Calculated properties

ordered Hg0.5Zn0.5O (space group #156)
functional: GGA-PBEsol
remark: without LO-TO splitting
highest Γ-point phonon frequency: 560 cm⁻¹

AlB2N2P (space group #8), -1.5% uniaxial strain along [001], other dimensions held
functional: PET-MAD-S 1.6+D3(BJ) (machine-learned potential)
remark: without LO-TO splitting
highest Γ-point phonon frequency: 1424 cm⁻¹

YGa5Al2O12 (space group R3)
functional: MACE-MPA-0 (machine-learned potential)
remark: without LO-TO splitting
highest Γ-point phonon frequency: 688 cm⁻¹

AgCrS2 (space group #160)
functional: r²SCAN
remark: without LO-TO splitting
highest Γ-point phonon frequency: 385 cm⁻¹

CSi5N8 (space group #166)
functional: GFN1-xTB (tight binding)
remark: without LO-TO splitting
highest Γ-point phonon frequency: 849 cm⁻¹

Na2O (space group #224)
functional: PET-OMAD-S (machine-learned potential)
remark: without LO-TO splitting
highest Γ-point phonon frequency: 438 cm⁻¹

fluorite-type LuH2 (space group Fm-3m)
functional: vdW-DF-cx
remark: without LO-TO splitting
highest Γ-point phonon frequency: 1242 cm⁻¹
lab value: highest zone-centre phonon 1200 cm⁻¹ (powder, Raman spectroscopy)

ordered MoSe0.5S1.5, nanosheet
functional: CHGNet 0.3.0 (machine-learned potential)
remark: without LO-TO splitting
highest Γ-point phonon frequency: 402 cm⁻¹

In3GaAs2P2 (space group P-4m2)
functional: MACE-MPA-0+D3(BJ) (machine-learned potential)
remark: without LO-TO splitting
highest Γ-point phonon frequency: 329 cm⁻¹

wurtzite InSb
functional: PET-OMAD-S (machine-learned potential)
remark: without LO-TO splitting
highest Γ-point phonon frequency: 174 cm⁻¹
lab value: InSb (zincblende, F-43m): highest zone-centre phonon 179.6 cm⁻¹ (300 K, polarized micro-Raman)

marcasite-type RuSb2 (space group #58), -1.2% biaxial strain in the (001) plane
functional: PET-MAD-S 1.6+D3(BJ) (machine-learned potential)
remark: without LO-TO splitting
highest Γ-point phonon frequency: 257 cm⁻¹

Nb2GeO6 (space group #164)
functional: GGA-PBEsol
remark: without LO-TO splitting
highest Γ-point phonon frequency: 716 cm⁻¹

tetragonal WSi2 (space group #139), -2.4% uniaxial strain along [110]
functional: PET-OMAD-S (machine-learned potential)
remark: without LO-TO splitting
highest Γ-point phonon frequency: 424 cm⁻¹
lab value: WSi2 (I4/mmm): highest zone-centre phonon 450 cm⁻¹ (film, Raman scattering)

ZnSiN2 (space group R3m)
functional: PBE+D3
remark: without LO-TO splitting
highest Γ-point phonon frequency: 999 cm⁻¹

NiAs-type TiS, +1.5% biaxial strain in the (0001) plane
functional: GGA-PBE
remark: without LO-TO splitting
highest Γ-point phonon frequency: 339 cm⁻¹

ordered W0.5Mo0.5O3 (space group #4), +2.4% biaxial strain in the (001) plane
functional: PET-MAD-S 1.6 (machine-learned potential)
remark: without LO-TO splitting
highest Γ-point phonon frequency: 991 cm⁻¹

ordered AlP0.25As0.75 (space group #8), -0.75% biaxial strain in the (001) plane
functional: GGA-PBEsol
remark: without LO-TO splitting
highest Γ-point phonon frequency: 410 cm⁻¹

SrMgTi2O6 (space group #121)
functional: rigid-ion Morse (force field)
remark: without LO-TO splitting
highest Γ-point phonon frequency: 871 cm⁻¹

theta-TaN (space group P-6m2)
functional: GGA-PBE
remark: without LO-TO splitting
highest Γ-point phonon frequency: 533 cm⁻¹

ordered Ge0.75Si0.25 (space group #115), +1% uniaxial strain along [001]
functional: GGA-PBEsol
remark: without LO-TO splitting
highest Γ-point phonon frequency: 394 cm⁻¹

ordered Hg0.5Cd0.5Se (space group #156), at 4 GPa
functional: PBEsol+D3(BJ)
remark: without LO-TO splitting
highest Γ-point phonon frequency: 213 cm⁻¹

zinc-blende Si0.5Ge0.5, +0.75% biaxial strain in the (001) plane
functional: GGA-PBEsol
remark: without LO-TO splitting
highest Γ-point phonon frequency: 402 cm⁻¹
lab value: Si0.5Ge0.5 (diamond-type random alloy, Fd-3m): highest zone-centre phonon 490 cm⁻¹ (film, 300 K, Raman scattering)

Co4InP (space group #187)
functional: SevenNet-0 (machine-learned potential)
remark: without LO-TO splitting
highest Γ-point phonon frequency: 304 cm⁻¹

Pd3Au (space group #221), on the lattice of Cu3Au
functional: GGA-PBEsol
remark: without LO-TO splitting
highest Γ-point phonon frequency: 305 cm⁻¹

BaMgS2 (space group R-3m)
functional: MACE-MPA-0 (machine-learned potential)
remark: without LO-TO splitting
highest Γ-point phonon frequency: 258 cm⁻¹

CaMgSi (space group #62), +1.6% uniaxial strain along [001]
functional: GGA-PBE
remark: without LO-TO splitting
highest Γ-point phonon frequency: 284 cm⁻¹

LaB2 (space group #139)
functional: PET-OMat-S (machine-learned potential)
remark: without LO-TO splitting
highest Γ-point phonon frequency: 1117 cm⁻¹

ZrSnSe4, nanosheet, -1.2% biaxial strain in its plane
functional: GGA-PBEsol
remark: without LO-TO splitting
highest Γ-point phonon frequency: 247 cm⁻¹

MgAg2 (space group #63)
functional: EAM (force field)
remark: without LO-TO splitting
highest Γ-point phonon frequency: 295 cm⁻¹

AlBNSb (space group #160)
functional: PET-MAD-S 1.6 (machine-learned potential)
remark: without LO-TO splitting
highest Γ-point phonon frequency: 846 cm⁻¹

ZnAg3 (space group Cmmm)
functional: GGA-PBE
remark: without LO-TO splitting
highest Γ-point phonon frequency: 181 cm⁻¹

LaAsO4 (space group I41/amd)
functional: PET-OMat-S+D3(BJ) (machine-learned potential)
remark: without LO-TO splitting
highest Γ-point phonon frequency: 823 cm⁻¹